Computed values

Formula	Symmetry	System	Theory	Remark	Result	experiment
tetragonal silica	I-42d, tetragonal	uniaxial strain ∥ [110]: +2%	r2SCAN	-	V/N 15.2 A^3/atom	unstrained SiO2 (P3121): volume = 12.62 Å³/atom (diffraction)
orthorhombic K3SbS2Se2	Fmm2, orthorhombic	-	WC	doubtful	CBM effective mass 0.46 m_0	-
monoclinic BeCd2STe2	Cm, monoclinic	-	PET-OMAD-S (machine-learned potential)	-	enthalpy of formation -0.47 eV per atom	-
monoclinic SiGe9	Cm, monoclinic	-	r2SCAN+rVV10	-	enthalpy of formation 0.00 eV per atom	-
cinnabar-type mercury selenide	-	-	HSE06	-	theoretical smallest direct gap 1.296 eV	HgSe (F-43m): band gap = 0.0 eV (zero-gap material)
Hf2RuAu	Fm-3m	-	TM	-	enthalpy of formation -0.46 eV per atom	-
BeCu2SiSe4	I-42m	-	PET-OMAD-S (machine-learned potential)	-	enthalpy of formation -0.40 eV per atom	-
tetragonal HfTiGe	I4/mmm, tetragonal	-	PBEsol+DMFT	-	maximum PM-phase persistent d-shell moment 0.318 μB; maximum instantaneous local moment of a d shell 1.662 μB; quasiparticle mass enhancement 1.257	-
monoclinic W2O2Cl3F3	Pm, monoclinic	-	r2SCAN+rVV10	-	mean density of states in a window of roughly ±0.4 eV centred on EF 0.614 states/eV per atom; highest Gamma-point phonon wavenumber of the calculated cell 839.1 cm^-1	-
rhombohedral Bi2As2STe5	R3m, rhombohedral	-	HSE06	-	theoretical smallest direct gap 0.728 eV; mh* (harmonic average over directions) 0.339 m_0	-
monoclinic MgIn2Cl4	C2/m, monoclinic	-	LDA	-	V/N 23.5 A^3/atom	-
orthorhombic RhAsSe	Pca21, orthorhombic	lattice fixed to that of RhAsS	PBEsol	-	theoretical energy gap 0.82 eV	-